CdHgPBr [Pmm2] (+1.5% uniaxial strain along [010], other dimensions held) was studied in GGA-PBEsol, where its lowest ω_opt(Γ) (< 0 if imaginary) equals 51.99 1/cm.
B4 Cu11 Gd3 [P6/mmm] was studied in PBE+U, where its V/N equals 13.4 A^3/atom.
SnSiO4 [Cmmm] (at 5 GPa) was studied in GGA-PBEsol, where its electron band mass equals 0.28 m₀.
Within GLLB-SC, ordered CdS0.75Se0.25 [P3m1] (under biaxial strain of -1.5% in the (0001) plane, other dimensions fixed) is found to have an electron band mass of 0.15 m₀.
Within r²SCAN, Al1 Ga2 S3 Se3 Tl3 [Cm] (remark: doubtful) is found to have a hole eff. mass (directional harmonic avg.) of 0.476 m₀.
Within WC, β-Nb2N (ε_biax = -1.2% in the (0001) plane) is found to have a calculated bandgap energy of 0.00 eV. In experiments on unstrained Nb2N (hexagonal, P63/mmc), the band gap is 0 eV (a metal, no gap).
Ga2O3 [Ia-3] was studied in MACE-MPA-0 (machine-learned potential), where its V/N equals 10.3 A^3/atom. In the lab, Ga2O3 (C2/m) shows a volume of 10.44 Å³/atom (273 K, diffraction).
ordered In0.5Ga0.5Sb [P3m1] was studied in GGA-PBE (remark: without LO-TO splitting), where its highest phonon wavenumber at q = 0 (without LO–TO splitting) equals 195 1/cm.
Ga3 O6 Sc1 [P-3m1] was studied in GGA-PBE, where its calculated bandgap energy equals 2.15 eV.
cubic GaN was studied in PBE+D3(BJ), where its VRH shear modulus G equals 101.5 GPa, its polycrystalline Young's modulus (Hill) equals 255.9 GPa, its elastic stiffness c11 equals 257.8 GPa, its elastic stiffness c12 equals 138.6 GPa and its elastic stiffness c44 equals 145.0 GPa. Experimentally, GaN (F-43m) has a C11 of 285 GPa (4.7 K, picosecond acoustics). Experimentally, GaN (F-43m) has a Young's modulus of 293 GPa (film, Berkovich nanoindentation), a C12 of 149 GPa (film, 515 nm, 295 K, surface Brillouin scattering) and a C44 of 157.7 GPa (film, 515 nm, 295 K, surface Brillouin scattering). Experimentally, GaN (P63mc) has a shear modulus of 118 GPa.
Within AM05, As1 Cr1 Fe1 [P-62m] (remark: not the ground state; doubtful: it includes the strain energy of another functional's geometry) is found to have a formation energy of -0.13 eV per atom.
In1 N4 Sc2 Y1 [C2/m] was studied in PET-MAD-S 1.6 (machine-learned potential), where its V/N equals 12.5 A^3/atom.
Cl8 Sc1 Ta1 [P2] (under +6.75% shear between [010] and [100]) was studied in PBE+D3(BJ), where its E_strain equals 3.909 meV per atom and its shearing stress equals 0.710 GPa.
Within GGA-PBE, Ag [Fm-3m] is found to have a density of electronic states g(E) within roughly 0.2 eV on either side of the Fermi level of 0.274 states/eV per atom and a mean magnitude of the group velocity on the Fermi surface of 13.93 10⁵ m/s.
Within PET-OMat-S (machine-learned potential), Si3Ge2Sn [P3m1] (+3.6% biaxial strain in the (0001) plane) is found to have a lowest ω_opt(Γ) (< 0 if imaginary) of 53.84 1/cm.
Within MACE-MPA-0+D3(BJ) (machine-learned potential), zinc-blende CdTe (uniaxially strained by +0.5% along [111]) is found to have an E_strain of 0.129 meV per atom and a longitudinal stress in uniaxial tension (+) or compression (−) of 0.227 GPa.
Within PET-OMat-S (machine-learned potential), Ge1 Ni1 Pt1 Si1 [Pm] (ε_biax = +3% in the (100) plane) is found to have a V/N of 14.9 A^3/atom.
Within rev-vdW-DF2, N5 Nb2 Ti3 [R-3m] is found to have a density of electronic states g(E) within roughly 0.2 eV on either side of the Fermi level of 0.402 states/eV per atom.
KLiTa2O6 [R32] was studied in HSE06@PBE, where its calculated bandgap energy equals 4.36 eV.
Within r²SCAN, Mo1 Nb1 Si6 W1 [Fmm2] (remark: doubtful: it includes the strain energy of another functional's geometry) is found to have a formation energy of -0.39 eV per atom.
Within PET-OMat-S+D3(BJ) (machine-learned potential), Ga3 In1 S1 Se3 [P3m1] (at a pressure of 4 GPa) (remark: without LO-TO splitting) is found to have a highest phonon wavenumber at q = 0 (without LO–TO splitting) of 331 1/cm.
Ba1 S1 Sn1 Te1 [Pmm2] was studied in PET-OMat-S (machine-learned potential), where its lowest ω_opt(Γ) (< 0 if imaginary) equals -65.61 1/cm.
Al1 Cu3 Fe1 Pd3 [P-4m2] (ε_biax = +1.6% in the (001) plane) was studied in GGA-PBEsol, where its density of electronic states g(E) within roughly 0.2 eV on either side of the Fermi level equals 0.656 states/eV per atom, its spin polarization P close to the Fermi level equals -63.15 %, its largest local magnetic moment (spin contribution) equals 3.104 μ_B, its E_strain equals 3.994 meV per atom and its average in-plane stress (tensile positive) equals 2.906 GPa.
CoCr2O4 [Fd-3m] was studied in MACE-MPA-0 (machine-learned potential), where its V/N equals 10.7 A^3/atom. Measurements on it find a volume of 10.34 Å³/atom (diffraction).
O6 Pb1 Sr2 Ti1 [P4/mmm] was studied in r²SCAN, where its V/N equals 13.5 A^3/atom.
Within GGA-PBE, Co1 Ta2 [I4/mcm] is found to have a lattice constant a of 6.126 Å, a lattice constant c of 4.976 Å, a crystallographic density D_x of 14.97 g cm⁻³, an average nearest-neighbor distance of 2.572 Å, a shortest Co nearest-neighbour distance of 2.488 Å and a maximum first-shell Co–neighbour separation r_max of 2.614 Å. Experimentally, Co1 Ta2 (I4/mcm) has a = 6.116, c = 4.969 Å (diffraction).
Cu1 Sb1 Sn8 [C222] was studied in GGA-PBEsol, where its crystallographic density D_x equals 7.284 g cm⁻³, its average nearest-neighbor distance equals 2.794 Å, its lattice constant a equals 6.483 Å, its lattice constant b equals 11.67 Å, its lattice constant c equals 6.842 Å and its avg. NN distance at the Cu site (8 neighbors) equals 2.764 Å.
Within LDA, γ-Zn3P2O8 [P21/c] ([010] axis strained by +2%, remaining dimensions unchanged) is found to have a hole eff. mass (directional harmonic avg.) of 2.232 m₀.
OsAl2 [I4/mmm] (+1.6% biaxial strain in the (001) plane, other dimensions held) was studied in GGA-PBE (remark: without LO-TO splitting), where its highest phonon wavenumber at q = 0 (without LO–TO splitting) equals 442 1/cm.
Within GGA-PBEsol, C1 Hf2 N3 Ti6 [C2/m] (uniaxially strained by -4.5% along [100]) is found to have a density of electronic states g(E) within roughly 0.4 eV on either side of the Fermi level of 0.555 states/eV per atom, an E_strain of 19.14 meV per atom and a longitudinal stress in uniaxial tension (+) or compression (−) of -10.38 GPa.
O1 Zn1 [R-3m] (at the lattice parameters of NiO) was studied in GGA-PBEsol, where its highest phonon frequency at q = 0 for the cell used in the calculation equals 584.0 1/cm.
Within MACE-MPA-0+D3(BJ) (machine-learned potential), Al2 Ga4 P3 Sb3 [Pmm2] is found to have a VRH shear modulus G of 33.99 GPa, a polycrystalline Young's modulus (Hill) of 87.90 GPa, a ΔE relative to the P-4m2 ordered structure (44% unlike pairs) of -0.015 meV per atom, a ν (Hill average) of 0.293, a Vickers hardness predicted by an empirical model of 5.132 GPa and a longitudinal sound speed in the polycrystalline material of 5.049 km/s.